DFT results

LiCd$_2$AlSe$_4$ (lithium cadmium aluminum selenide) (I$\bar{4}$) | r2SCAN | ΔE$_f$: -1.0 eV/atom
In$_2$Al$_4$N$_5$P (P3m1) | BEEF-vdW | ΔE$_f$: -0.6 eV/atom
NbSi$_2$C$_3$ (I$\bar{4}$m2) | MS1 | ΔE$_f$: 0.1 eV/atom
CaLaSi$_2$ (calcium lanthanum silicide) (Pmc2$_1$) | MACE-MPA-0 (machine-learned potential) | ΔE$_f$: -0.7 eV/atom
As2OS2 (P4/nmm) | r2SCAN+D3(BJ) | ΔE$_f$: -0.3 eV/atom
Hg$_3$S$_2$Se (Immm) | MACE-MPA-0 (machine-learned potential) | ΔE$_f$: 0.0 eV/atom
Hf$_2$Ti$_3$NbN$_6$ (hafnium titanium niobium nitride) (P$\bar{6}$m2) | LDA (remark: doubtful: it includes the strain energy of another functional's geometry) | ΔE$_f$: -2.0 eV/atom
tetragonal rutile SnO$_2$ | MS-PBEl | ΔE$_f$: -1.6 eV/atom; vs lab value: formation enthalpy -581 kJ/mol (tetragonal, 293 K)
SrN$_3$F (P2$_1$/m) | vdW-DF-cx | ΔE$_f$: -1.6 eV/atom
Hf2Ti2CN3 (Pmmm) | OFR2 | ΔE$_f$: -1.8 eV/atom
double perovskite Ba$_2$CdTeO$_6$ | r2SCAN | ΔE$_f$: -2.2 eV/atom
Co-Pt compound CoPt$_3$ (R$\bar{3}$m) | r2SCAN | ΔE$_f$: -0.1 eV/atom
V$_2$AlC (vanadium aluminum carbide) (R3m) | BEEF-vdW | ΔE$_f$: -0.5 eV/atom; vs lab value: V2AlC (P63/mmc): formation enthalpy -0.488 eV per atom (give or take 0.037, at 298 K, from a reaction's equilibrium temperature)
Mg-Cu compound Mg$_2$Cu (P6$_3$/mmc) | AM05 | ΔE$_f$: 0.0 eV/atom; vs lab value: Mg2Cu (orthorhombic, Fddd): formation enthalpy -29.5 kJ/mol, or -0.102 eV/atom (298 K)
NbReSSe$_3$ (P3m1) | PBEsol (remark: doubtful: it includes the strain energy of another functional's geometry) | ΔE$_f$: -0.6 eV/atom
WTiN (tungsten titanium nitride) (C2/m) | HSE06 (remark: doubtful: it includes the strain energy of another functional's geometry) | ΔE$_f$: -0.7 eV/atom
Li$_2$CaSiSe$_4$ (I$\bar{4}$) | LDA | ΔE$_f$: -1.1 eV/atom
ordered Ga$_{0.2}$Al$_{0.8}$N (Imm2) | PET-OMat-S+D3(BJ) (machine-learned potential) | ΔE$_f$: -1.3 eV/atom
KCu$_2$BiCl$_6$ (potassium copper bismuth chloride) (R$\bar{3}$) | PBEsol | ΔE$_f$: -1.0 eV/atom
La-Ta-Ru compound LaTa$_2$Ru$_3$ (P4/mmm) | optB88-vdW (remark: doubtful: it includes the strain energy of another functional's geometry) | ΔE$_f$: -0.3 eV/atom
TiSn$_3$S$_4$Se$_4$ (P3m1) | r2SCAN (remark: doubtful: it includes the strain energy of another functional's geometry) | ΔE$_f$: -0.6 eV/atom
TaZrCN (R3m) | PBEsol | ΔE$_f$: -1.2 eV/atom
HgAlTlSnBr$_4$ (Cm) | PET-MAD-S 1.6 (machine-learned potential) (remark: doubtful: it relaxed to a cell whose proportions differ from the given one's by over 8%) | ΔE$_f$: -0.7 eV/atom
MgPb$_4$TeS$_3$Se (Cm) | HSE06 | ΔE$_f$: -0.7 eV/atom
Ta$_2$ZrVN$_4$ (tantalum zirconium vanadium nitride) (P4mm) | r2SCAN+rVV10 (remark: not the ground state; doubtful) | ΔE$_f$: -1.3 eV/atom
La-Y-Pd compound LaYPd$_2$ (Fm$\bar{3}$m) | HSE06 (remark: doubtful: it includes the strain energy of another functional's geometry) | ΔE$_f$: -0.9 eV/atom
CdMnSe2 (Pmm2) | MACE-MPA-0 (machine-learned potential) (remark: not the ground state) | ΔE$_f$: -0.5 eV/atom
In2Sc5TiAg4 (I4/mmm) | SevenNet-0 (machine-learned potential) (remark: doubtful: it relaxed to a cell whose proportions differ from the given one's by over 8%) | ΔE$_f$: -0.3 eV/atom
La2Ni2SiAs (P-6m2) | PBEsol | ΔE$_f$: -0.9 eV/atom
MgRh$_2$PdB (magnesium rhodium palladium boride) (P4/mmm) | SevenNet-l3i5 (machine-learned potential) | ΔE$_f$: -0.4 eV/atom
Ga$_2$AlPAs$_2$ (P3m1) | PET-OMat-S (machine-learned potential) | ΔE$_f$: -0.4 eV/atom
Mg$_2$ScWS$_3$O$_3$ (P1) | r2SCAN+D3(BJ)-ATM | ΔE$_f$: -2.0 eV/atom